First-principles data

Hf₃GeO₈ (P4̄3m, #215), Y_{Hf}, 1/6 substitution by GGA-PBE => maximum local spin moment 0.086 μB
WRuO₄ (Cmmm, #65) by GGA-PBEsol => cell volume per atom 11 Å^3/atom
Ga₃Al₂P₄As (Imm2, #44), (100) face, 3.9 Å thick layer by HSE06@PBE => conduction band minimum below the vacuum level 3.4 eV
wurtzite-derived magnesium germanium nitride, (100) face, 8.3 Å thick layer by PET-OMat-S (machine-learned potential) => surface energy per unit area 1.6 J/m²
MgZn₃O₄ (Pmm2, #25), neutral V_{Zn} (site 2 of 2), 32-atom supercell, referenced to the pure elements by MACE-MPA-0 (machine-learned potential) => E_f 4.4 eV
niobium monoarsenide (I4₁md, #109) by GGA-PBEsol => lattice parameter a 3.443 Å, c 11.61 Å, crystallographic density D_x 8.103 g/cc, mean NN distance 2.605 Å, closest atom–atom distance 2.605 Å [observed: a = 3.452, c = 11.68 Å (NbAs type), density = 7.93 g/cm³ (tetragonal)]
Au₂PbP₂ (Cmcm, #63) by GGA-PBE => lattice parameter a 3.309 Å, lattice parameter b 11.54 Å, c 11.33 Å [observed: a = 3.236, b = 11.371, c = 11.218 Å (X-ray diffraction, on the paper's own axes)]
GeSiC₂ (P6̄m2, #187), Al_{Ge}, 1/9 substitution by PET-OMat-S+D3(BJ) (machine-learned potential) (remark: doubtful: it relaxed to a cell whose proportions differ from the given one's by over 8%) => substitution energy E_sub 0.1 eV
SnGe₂N₄ (P2₁/m, #11) by GGA-PBEsol => cell volume per atom 14 Å^3/atom
Te₈Se (C2, #5), (100) face, 3.7 Å thick layer by GGA-PBEsol => conduction band minimum below the vacuum level 4.0 eV
CoCuSi₂ (Pmc2₁, #26), (010) face, 5.6 Å thick layer by AM05 => workfunction 3.9 eV
diantimony trisulfide (Pnma, #62), isolated sheet, 1L nanosheet by PBE0@PBE => calculated minimum direct band gap 2.556 eV [observed: bulk Sb2S3 (Pnma): smallest direct gap = 1.72 eV (single crystal, optical absorption)]
CaGa2Sb2 (R-3m) by GGA-PBE => calculated E_g 0.0 eV
Heusler VMn2Al (Fm-3m), (110) surface, 4.1 Å film by GGA-PBEsol (remark: doubtful) => total magnetic moment per atom 0.8 μB/atom
YSc₄N₅ (I4/m, #87), (110) face, 20.4 Å thick layer by GGA-PBEsol => ionization potential 3.9 eV
scrutinyite (plumbic oxide), (100) face, 7.6 Å thick layer by MACE-MPA-0 (machine-learned potential) => surface energy per unit area 0.8 J/m²
Ga₂AlInO₆ (Cm, #8) by GGA-PBE => heat of formation -2.0 eV atom⁻¹
IrPtAl₂ (P4/mmm, #123) by r²SCAN+rVV10 => electronic density of states near the Fermi level (within about 0.4 eV) 0.226 states/eV per atom
Pb₄HfZrSn₂O₁₂ (Amm2, #38) by GGA-PBEsol => orientationally averaged effective hole mass (harmonic average) 0.641 m_e, maximum phonon frequency at Γ (simulation cell) 809.3 cm^-1
skippenite (Bi2Se2Te) (R-3m), sheet, 2 layers by PBE0@PBE => calculated minimum direct band gap 1.713 eV [observed: bulk Bi2Se2Te (alloy, R-3m): band gap = 0.25 eV (ARPES at 10-80 K)]
K2Au3, (100) film, about 7 Å thick by GGA-PBEsol (remark: doubtful) => electronic density of states near the Fermi level (within about 0.2 eV) 0.358 states/eV per atom
HfSiC₂ (P3m1, #156) by PET-MAD-S 1.6+D3(BJ) (machine-learned potential) => elastic modulus C44 31.66 GPa, polycrystalline Poisson's ratio ν (Hill average) 0.322
Ta2ZnS4 (P-3m1) by PBE+D3(BJ) (remark: doubtful) => electronic density of states near the Fermi level (within about 0.2 eV) 0.154 states/eV per atom
willemite-II trisilicon tetranitride, neutral V_{Si}, 28 atoms per supercell by GGA-PBE => total spin magnetic moment of the cell 4 μB, maximum local spin moment 0.444 μB
GeBiSbSe4 (R3m) by HSEsol => calculated minimum direct band gap 0.329 eV
FeNiTe₂ (P3̄m1, #164), (112̄0) face, 5.8 Å thick layer by GGA-PBEsol (remark: doubtful) => surface energy per unit area 0.8 J/m²
δ′-dititanium nitride, (001) face, 8.8 Å thick layer by optB86b-vdW => calculated E_g 0.0 eV
SnCu, (101̄0)-cut slab, thickness ~11 Å, Bi replacing the outermost Sn atoms by GGA-PBEsol => workfunction 4.2 eV
Ti4CN3 (P4/mmm), neutral Ti vacancy (next to 4 C and 2 N), 32-atom cell by GGA-PBE => electronic density of states near the Fermi level (within about 0.4 eV) 0.308 states/eV per atom
body-centered cubic columbium, (110) face, 11.7 Å thick layer by GGA-PBE => electronic density of states near the Fermi level (within about 0.2 eV) 1.438 states/eV per atom
bismuth selenide chloride (Pnma, #62) by MACE-MPA-0+D3(BJ) (machine-learned potential) => heat of formation -0.8 eV atom⁻¹
CaGaAl₂As (P3m1, #156), (112̄0) face, 4.2 Å thick layer by LDA => ionization potential 4.4 eV